DFT results

Compound; Symmetry; System; Method; Remark; Result; measured
orthorhombic TiCoPtRu; Pmmm; -; MACE-MPA-0 (machine-learned potential); -; cell volume per atom 13.8 Å³/atom; -
hexagonal Sn2SbCl; P-6m2; -; PET-OMAD-S (machine-learned potential); -; E_f -0.30 eV/atom; -
YGaInN3; Cm; -; AM05; -; calculated minimum direct band gap 1.853 eV; -
trigonal Ga2NP; P3m1; -; GGA-PBE; without LO-TO splitting; maximum zone-center phonon frequency (no LO-TO splitting) 541 cm^-1; -
rhombohedral Si2CGe; R3m; -; SevenNet-l3i5 (machine-learned potential); -; E_f 0.29 eV/atom; -
zincblende CdTe; F-43m; biaxial ε_∥ = -1%, (111) plane; GGA-PBE; -; "unit-cell edge length a 6.593 Å; ρ 5.565 g/cm³; average distance from each atom to its closest neighbor 2.852 Å; minimum first-shell distance around Cd 2.852 Å; maximum first-shell Cd–neighbour separation r_max 2.863 Å; strain perpendicular to the (111) plane 0.768 %"; unstrained CdTe (zincblende, F-43m): a = 6.482 Å (298 K), density 5.854 g/cm³
tetragonal Hf3SnO8; P-4m2; -; revPBE; -; calculated minimum direct band gap 2.625 eV; -
hexagonal SrAu5; P6/mmm; -; GGA-PBEsol; -; cell volume per atom 20.8 Å³/atom; volume 21.10 Å³/atom (diffraction)
monoclinic Mg2CdCaSe4; Cm; biaxial ε_∥ = +2%, (001) plane; PBE+D3(BJ); -; hole effective mass (harmonic mean over directions) 0.761 m₀; -
InGa5Te5Se; -; nanosheet, under an in-plane biaxial strain of +2.25%; r2SCAN meta-GGA; doubtful; VBM depth below vacuum 5.63 eV; -
orthorhombic InGa2Al2Sb5; Imm2; -; MACE-MPA-0 (machine-learned potential); -; "Hill-averaged shear modulus G_H 23.72 GPa; E_VRH 61.22 GPa"; -
orthorhombic Gd2Ir3Si5; Ibam; -; PBE+U; -; E_f -0.96 eV/atom; -
orthorhombic W2CuPt; Pmm2; -; EAM (force field); -; cell volume per atom 15.6 Å³/atom; -
PdIn; Pm-3m; -; PET-OMat-S (machine-learned potential); -; cell volume per atom 18.1 Å³/atom; -
orthorhombic Sr2SnTiO6; Pmm2; -; GGA-PBEsol; -; "ρ 5.748 g/cm³; average distance from each atom to its closest neighbor 2.097 Å; unit-cell edge length a 3.983 Å; unit-cell parameter b 7.929 Å; lattice parameter c 4.004 Å; Sn-site bond length averaged over the 6 nearest neighbours 2.014 Å"; -
cubic BaSrHf2O6; Fm-3m; -; mBJ; doubtful: the cell's symmetry or starting geometry may have kept it from a lower structure; CBM effective mass 0.56 m₀; -
tetragonal Ga3AlAs4; P-4m2; -; GFN1-xTB (tight binding); -; wavenumber of the lowest-lying optical phonon at the Brillouin zone centre (negative if imaginary) 54.46 cm^-1; -
trigonal ScGe2GaTe5; P3m1; -; vdW-DF-cx; -; calculated band gap E_g 0.00 eV; -
tetragonal LiZn; P42/mmc; -; PBE+D3(BJ); -; calculated band gap E_g 0.00 eV; -
monoclinic CaZnO2; C2/m; -; rigid-ion Morse (force field); -; cell volume per atom 11.6 Å³/atom; -
monoclinic Cs4CrO4; C2/c; -; PBE+U; -; largest on-site spin moment 1.980 μ_B; -
cubic Mg3AsH3; Pm-3m; -; GLLB-SC; -; hole effective mass (harmonic mean over directions) 0.756 m₀; -
monoclinic W3Mo2; C2/m; +3% [001]/[010] shear strain; GGA-PBEsol; -; "electronic density of states near the Fermi level (within about 0.2 eV) 0.519 states/eV per atom; E_strained − E_unstrained 5.799 meV/atom; shear stress 4.002 GPa"; -
orthorhombic InSbPAs; Pmm2; -; WC; -; electronic density of states near the Fermi level (within about 0.2 eV) 0.300 states/eV per atom; -